According to PET-OMat-S (machine-learned potential), Cr3Ta4 (space group No. 191) (+2.4% [0001] uniaxial strain) (remark: without LO-TO splitting) has a highest phonon wavenumber at q = 0 (without LO–TO splitting) of 318 cm^-1. At the GGA-PBEsol level, Fr2GeCl4 (space group No. 139) (remark: without LO-TO splitting) shows a highest phonon wavenumber at q = 0 (without LO–TO splitting) of 188 cm^-1. According to HSE03, CoCr3Nb2 (space group No. 166) (remark: without LO-TO splitting) has a highest phonon wavenumber at q = 0 (without LO–TO splitting) of 362 cm^-1. At the r²SCAN level, Mg2GeSiAs4 (space group No. 82) (in the unit cell of Mg2SnSiAs4) (remark: without LO-TO splitting) shows a highest phonon wavenumber at q = 0 (without LO–TO splitting) of 355 cm^-1. According to GGA-PBEsol, SnCdCu2STe3 (space group No. 8) (under 1.5 GPa pressure) (remark: without LO-TO splitting) has a highest phonon wavenumber at q = 0 (without LO–TO splitting) of 300 cm^-1. According to r²SCAN, Ga3Al5As8 (space group R3m) (remark: without LO-TO splitting) has a highest phonon wavenumber at q = 0 (without LO–TO splitting) of 390 cm^-1. According to GGA-PBEsol, Al2In2PAs3 (space group No. 160) (under +2.25% shear between [1-100] and [11-20]) (remark: without LO-TO splitting) has a highest phonon wavenumber at q = 0 (without LO–TO splitting) of 365 cm^-1. According to PET-OMat-S (machine-learned potential), Ba3SSe2 (space group No. 71) (remark: without LO-TO splitting) has a highest phonon wavenumber at q = 0 (without LO–TO splitting) of 172 cm^-1. According to SevenNet-l3i5+D3(BJ) (machine-learned potential), TeSe2 (space group No. 5) (remark: doubtful: it relaxed to a cell whose proportions differ from the given one's by over 8%; without LO-TO splitting) has a highest phonon wavenumber at q = 0 (without LO–TO splitting) of 188 cm^-1. According to PET-OMAD-S (machine-learned potential), Cd3BeS2Te2 (space group R3m) (remark: without LO-TO splitting) has a highest phonon wavenumber at q = 0 (without LO–TO splitting) of 571 cm^-1. At the GGA-PBEsol level, trigonal barium disilicide (remark: without LO-TO splitting) shows a highest phonon wavenumber at q = 0 (without LO–TO splitting) of 416 cm^-1. When BaSi2 (orthorhombic, Pnma) is measured, the highest zone-centre phonon is 486 cm⁻¹ (film, Raman microscopy). At the MACE-MPA-0 (machine-learned potential) level, MnSb2 (manganese diantimonide) (space group No. 140) (remark: without LO-TO splitting) shows a highest phonon wavenumber at q = 0 (without LO–TO splitting) of 123 cm^-1. According to r²SCAN, lime (calcium oxide) (remark: without LO-TO splitting) has a highest phonon wavenumber at q = 0 (without LO–TO splitting) of 292 cm^-1. Experimentally, it has a highest zone-centre phonon of 311 cm⁻¹. According to GGA-PBEsol, AgCsH2I4 (space group No. 97) (remark: without LO-TO splitting) has a highest phonon wavenumber at q = 0 (without LO–TO splitting) of 833 cm^-1. According to GGA-PBEsol, RhAgK2H6 (space group No. 164) (remark: without LO-TO splitting) has a highest phonon wavenumber at q = 0 (without LO–TO splitting) of 1829 cm^-1. According to MACE-MPA-0 (machine-learned potential), FeRhCoSi (space group F-43m) (-1% uniaxial strain along [001]) (remark: without LO-TO splitting) has a highest phonon wavenumber at q = 0 (without LO–TO splitting) of 277 cm^-1.